Simulation summary

formula & space group & theory & largest atomic moment [μB] & magnetisation [T] & lead of parallel spins over the best other order [meV per magnetic atom] & experimental value \\
\hline
epsilon-ferric oxyhydroxide & - & PBE & 3.39 & 0.00 & -191 & FeO(OH) (Pnma): ordered moment = 4.45 μB (powder, for Fe, neutron diffraction); FeO(OH) (α, goethite, Pnma): saturation magnetisation = 0.0025 T (298 K, approximate, weak ferromagnetism of antiferromagnet) \\
NH4FeS2 & C2/c & r2SCAN+rVV10 & 3.24 & 0.00 & -556 & - \\